* InBi2Te4 in R-3m, neutral bismuth self-interstitial, supercell of 28 atoms: SCAN density of electronic states g(E) within roughly 0.4 eV on either side of the Fermi level 0.259 states/eV per atom
* La2AuIn8 in P4/mmm, Ba substituting for La, 1 in 8: HISS density of electronic states g(E) within roughly 0.4 eV on either side of the Fermi level 0.347 states/eV per atom
* BaSrTaNbO6 in F-43m: HSEsol density of electronic states g(E) within roughly 0.4 eV on either side of the Fermi level 0.223 states/eV per atom
* Rh4Ni in I4/m, neutral rhodium vacancy, supercell of 30 atoms: r2SCAN+rVV10 density of electronic states g(E) within roughly 0.4 eV on either side of the Fermi level 1.491 states/eV per atom
* Sr2IrO4 in I4/mmm: DFT-HSE06 density of electronic states g(E) within roughly 0.4 eV on either side of the Fermi level 0.190 states/eV per atom, spin polarization near EF -98.00 %, largest local spin magnetic moment μ_spin 0.553 μ_B [expt.: Sr2IrO4 (tetragonal layered perovskite, I41/acd): ordered moment = 0.208 μB (single crystal, for Ir, 4 K, single-crystal neutron diffraction)]
* W4C3Si in P63/mmc, In substituting for Si, 25% In: DFT-HSE06 density of electronic states g(E) within roughly 0.4 eV on either side of the Fermi level 0.366 states/eV per atom
* MoAl12 in Im-3: r2SCAN+SOC (remark: doubtful) density of electronic states g(E) within roughly 0.4 eV on either side of the Fermi level 0.298 states/eV per atom
* TaW in P-1, neutral nitrogen interstitial, supercell of 32 atoms: r2SCAN+SOC density of electronic states g(E) within roughly 0.4 eV on either side of the Fermi level 0.583 states/eV per atom
* Hf2Zr2NbN5 in I4mm: r2SCAN+D3(BJ) density of electronic states g(E) within roughly 0.4 eV on either side of the Fermi level 0.293 states/eV per atom
* Ti2ZnN in P63/mmc, Li substituting for Zn, 1 in 8: HSEsol density of electronic states g(E) within roughly 0.4 eV on either side of the Fermi level 0.374 states/eV per atom
* Y2Au3Ga4Al in C222: vdW-DF3-opt2 density of electronic states g(E) within roughly 0.4 eV on either side of the Fermi level 0.371 states/eV per atom
* Sc2Ni12P7 in P-6: DFT-r2SCAN density of electronic states g(E) within roughly 0.4 eV on either side of the Fermi level 0.509 states/eV per atom
* Hf4NiSi in P4/mcc, neutral hafnium-on-nickel antisite defect, supercell of 24 atoms: HISS density of electronic states g(E) within roughly 0.4 eV on either side of the Fermi level 0.680 states/eV per atom
* Pt2S2SeTe in P3m1: rVV10 density of electronic states g(E) within roughly 0.4 eV on either side of the Fermi level 0.287 states/eV per atom
* VCo3Si5 in I-4m2, palladium on the cobalt site (next to 8 Si), 1 out of 12: HSEsol+SOC density of electronic states g(E) within roughly 0.4 eV on either side of the Fermi level 0.222 states/eV per atom
* WMo5N6 in R32, zirconium on the molybdenum site (site 1 of 3), 1 out of 20: DFT-PBEsol density of electronic states g(E) within roughly 0.4 eV on either side of the Fermi level 0.525 states/eV per atom
* HfZr4Se7Te3 in P3m1, phosphorus on the selenium site (site 7 of 7), 1 out of 21: rVV10 density of electronic states g(E) within roughly 0.4 eV on either side of the Fermi level 0.255 states/eV per atom
* HfZr2N3 in P-6m2, neutral zirconium vacancy (site 2 of 3), supercell of 48 atoms: HSEsol density of electronic states g(E) within roughly 0.4 eV on either side of the Fermi level 0.208 states/eV per atom
* Hf3Te2 in I4/mmm, lead on the hafnium site (13-fold site), 1 out of 15: r2SCAN+D3(BJ) density of electronic states g(E) within roughly 0.4 eV on either side of the Fermi level 0.502 states/eV per atom
* ZrIr2 in I41/amd: DFT-HSE06 density of electronic states g(E) within roughly 0.4 eV on either side of the Fermi level 0.451 states/eV per atom
* Mn2Rh3Ge in Cmmm: DFT-PBEsol density of electronic states g(E) within roughly 0.4 eV on either side of the Fermi level 0.462 states/eV per atom, spin polarization near EF 44.33 %, G_VRH 88.98 GPa, VRH Young's modulus 234.0 GPa, largest local spin magnetic moment μ_spin 3.780 μ_B, ν_VRH 0.315
* Sr2Ag3Zn in Fmmm, gallium on the zinc site, 1 out of 6: DFT-PBEsol density of electronic states g(E) within roughly 0.4 eV on either side of the Fermi level 0.528 states/eV per atom
* L12 TiPt3 in Pm-3m, silicon on the platinum site, 1 out of 24: DFT-HSE06 (remark: doubtful) density of electronic states g(E) within roughly 0.4 eV on either side of the Fermi level 0.575 states/eV per atom
* Ta4CrMo5C4N6 in P3m1, dopants close together: DFT-PBEsol density of electronic states g(E) within roughly 0.4 eV on either side of the Fermi level 0.257 states/eV per atom, spin polarization near EF 14.00 %, total spin moment ms of the cell 0.700 μ_B, largest local spin magnetic moment μ_spin 0.858 μ_B
* Ru4AlGe5 in Amm2: SCAN density of electronic states g(E) within roughly 0.4 eV on either side of the Fermi level 0.436 states/eV per atom, spin polarization near EF 34.80 %, largest local spin magnetic moment μ_spin 0.577 μ_B
* Ba5SbP2 in Fmmm, neutral P vacancy, 32-atom cell: DFT-PBEsol density of electronic states g(E) within roughly 0.4 eV on either side of the Fermi level 0.756 states/eV per atom
* Mn2Zn5Ga in Pbam: DFT-HSE06 density of electronic states g(E) within roughly 0.4 eV on either side of the Fermi level 0.320 states/eV per atom, spin polarization near EF -32.35 %, largest local spin magnetic moment μ_spin 3.925 μ_B
* Ba2Pt3ZnSi4 in P-4m2: DFT (LDA) density of electronic states g(E) within roughly 0.4 eV on either side of the Fermi level 0.477 states/eV per atom
* Pt3S2Se2Te2 in C2/m, neutral platinum self-interstitial, supercell of 27 atoms: HSE06+D3(BJ) density of electronic states g(E) within roughly 0.4 eV on either side of the Fermi level 0.185 states/eV per atom
* tin monotelluride (SnTe) in P-3m1, neutral fluorine interstitial, supercell of 36 atoms: DFT-HSE06 density of electronic states g(E) within roughly 0.4 eV on either side of the Fermi level 0.140 states/eV per atom
* Ca2Cu4SiGe in P-3m1, Zn substituting for Cu (next to 3 Cu and 3 Si), 1 in 16: DFT-HSE06 density of electronic states g(E) within roughly 0.4 eV on either side of the Fermi level 0.280 states/eV per atom
* TaNb11 in P2/m: DFT-PBEsol density of electronic states g(E) within roughly 0.4 eV on either side of the Fermi level 1.392 states/eV per atom